Calculated properties

tetragonal Sr2PbTiO6 [P4/mmm, tetragonal] | PBEsol | mean atomic volume 13.4 Å³/atom
Ba4InNbO8 [C2/m] | PBE (remark: doubtful) | electron band mass 2.21 m_0
rhombohedral Cd3Pr [R-3m, rhombohedral] | r2SCAN | largest local magnetic moment (spin contribution) 2.218 μB
ilmenite-type lithium metaarsenate | r2SCAN (remark: without LO-TO splitting) | maximum zone-center phonon frequency (no LO-TO splitting) 742 cm^-1
orthorhombic LaOH [Fddd, orthorhombic], at 9 GPa | r2SCAN+SOC | hole eff. mass (directional harmonic avg.) 1.212 m_0
NbMo2S3Se3 [P3m1], +2.25% biaxial strain in the (0001) plane | GFN1-xTB (tight binding) (remark: doubtful: it relaxed to a cell whose proportions differ from the given one's by over 8%) | mean atomic volume 18.6 Å³/atom
hexagonal lanthanum nitride [P63mc, hexagonal], on the lattice of AcN | r2SCAN | frequency of the lowest Γ-point optical mode (negative values denote imaginary frequencies) 92.77 cm^-1
Hf2ZrTiO8 [R3m], at 2 GPa | r2SCAN | electron band mass 2.73 m_0
211 MAX phase Zr2AlC, -3% biaxial strain in the (0001) plane | WC | electronic density of states near the Fermi level (within about 0.2 eV) 0.408 states/eV per atom
cubic perovskite CsCaBr3 [Pm-3m] | PET-MAD-S 1.6 (machine-learned potential) | mean atomic volume 37.2 Å³/atom
TaN [P63/mmc] | PBE | bulk modulus K 337 GPa [experiment: TaN (phase not stated): bulk modulus = 288 GPa]
forsterite (magnesium orthosilicate), +1.5% uniaxial strain along [100] | rigid-ion Morse (force field) | mean atomic volume 10.7 Å³/atom [experiment: unstrained Mg2SiO4 (Pnma): volume = 10.34 Å³/atom (diffraction)]
GeSi5N8 [I-4] | PET-MAD-S 1.6 (machine-learned potential) | mean atomic volume 9.8 Å³/atom
monoclinic Sc2Cl3Br3 [Pm, monoclinic] | PBE (remark: doubtful) | electron band mass 1.34 m_0
gamma-titanium monohydride [P42/mmc, tetragonal], -2.4% biaxial strain in the (001) plane | PBEsol (remark: doubtful: the k-mesh, or the interpolation on it, may be too coarse) | electronic density of states near the Fermi level (within about 0.2 eV) 0.591 states/eV per atom
monoclinic Hg4ICl7 [Pm, monoclinic] | LDA | frequency of the lowest Γ-point optical mode (negative values denote imaginary frequencies) -76.19 cm^-1